First-principles data

We ran mBEEF on rhombohedral V2AuC in R-3m, rhombohedral (remark: doubtful: it includes the strain energy of another functional's geometry) and found that its formation energy is -0.4 eV per atom.

We ran N12 on orthorhombic PbCdSn2Se4 in Pmmm, orthorhombic (+2.25% shear deformation between [100] and [010]) and found that its energy relative to the unstrained cell is 0.548 meV/atom and its shear stress is 0.315 GPa.

We ran rVV10 on monoclinic BaIn2TeSe3 in C2, monoclinic ((100) plane strained biaxially by -3%, remaining dimensions unchanged) and found that its calculated smallest direct gap is 1.655 eV.

In the lab, unstrained Co2N (Pnnm) shows a volume of 9.52 Å³/atom (diffraction). We ran r²SCAN+rVV10 on orthorhombic Co2N in Pnnm, orthorhombic ((001) in-plane biaxial strain of +0.8%) and found that its volume is 9 Å³ per atom.

We ran PET-OMat-S (machine-learned potential) on orthorhombic NbWSi in Fmmm, orthorhombic and found that its lowest optical phonon at the zone centre (negative if imaginary) is 107.0 cm⁻¹.

We ran PET-OMat-S (machine-learned potential) on rhombohedral Zr2Mo2C3 in R-3m, rhombohedral (remark: without LO-TO splitting) and found that its highest zone-center phonon frequency is 642 cm⁻¹.

When β1-Cu3Al (-0.75% uniaxial deformation along [111]) is calculated with BLYP, the lowest optical phonon at the zone centre (negative if imaginary) is 136.7 cm⁻¹.

When orthorhombic ordered Sn0.6Ge0.4 in Imm2, orthorhombic (pressurized to 2 GPa) is calculated with BEEF-vdW, the volume is 31 Å³ per atom.

We ran PBEsol on monoclinic Ba2H2BrCl3 in Pm, monoclinic and found that its volume is 25 Å³ per atom.

When Sn2GeSi5 in P3m1 is calculated with r²SCAN-L, the volume is 24 Å³ per atom.

When V2Sn in I4/mmm (at 9 GPa) is calculated with LDA, the density of states within about 0.2 eV of the Fermi level is 0.685 states/eV per atom and the mean Fermi velocity is 3.194 10⁵ m/s.

We ran PBEsol on TiRuCu2 in P4/mmm and found that its density of states within about 0.2 eV of the Fermi level is 0.271 states/eV per atom, its mean Fermi velocity is 3.068 10⁵ m/s, its shear modulus (Hill average) is 86.24 GPa, its Young's modulus (Hill average) is 226.3 GPa, its elastic constant C11 is 273.1 GPa and its elastic constant C12 is 201.6 GPa.

We ran PET-OMat-S (machine-learned potential) on Zr2NbCo2 in Immm and found that its lowest optical phonon at the zone centre (negative if imaginary) is 98.21 cm⁻¹.

When monoclinic PtSSe in C2/m, monoclinic ((100) in-plane biaxial strain of +2.4%) is calculated with rev-vdW-DF2, the energy relative to the unstrained cell is 13.67 meV/atom and the mean in-plane stress, positive in tension is 4.149 GPa.

We ran LDA on rhombohedral ordered Ba0.2Sr0.8 in R-3m, rhombohedral and found that its volume is 49 Å³ per atom.

In experiments on RbO4Cl (Pnma), the volume is 16.82 Å³/atom (diffraction). We ran r2SCAN on tetragonal RbO4Cl in I-42m, tetragonal and found that its volume is 19 Å³ per atom.

When trigonal Sr3Mg2Cu2As4 in P-3m1, trigonal is calculated with WC, the calculated band gap is 0.3 eV.

When tetragonal CrMoIr8 in P4/m, tetragonal is calculated with PET-OMat-S (machine-learned potential), the elastic constant C44 is 245.0 GPa, the Poisson's ratio (Hill average) is 0.248, the longitudinal speed of sound in a polycrystal is 5.441 km/s, the transverse speed of sound in a polycrystal is 3.149 km/s and the elastic Debye temperature is 428.5 K.

When CaLuS2 in P63/mmc is calculated with r2SCAN, the density of states within about 0.2 eV of the Fermi level is 0.331 states/eV per atom.

We ran PBEsol on rhombohedral Cd5SSe2Te2 in R3m, rhombohedral and found that its formation energy is -0.5 eV per atom.

When tetragonal MgCdSi2P4 in I-4, tetragonal ((001) in-plane biaxial strain of -1.2%) is calculated with PBEsol, the volume is 21 Å³ per atom.

We ran mBEEF on cubic NbCoNiAl in F-43m, cubic (pressurized to 6 GPa) and found that its net magnetic moment is 0.4 μB per atom.

We ran r2SCAN on TiNbSi2 in Pmc21 and found that its electron-phonon coupling constant λ is 0.478 and its electrons' mean free path at 300 K is 4.699 nm.

When monoclinic MgThI4Br2 in C2/m, monoclinic is calculated with rVV10 (remark: doubtful), the mean electron effective mass is 1.33 electron masses.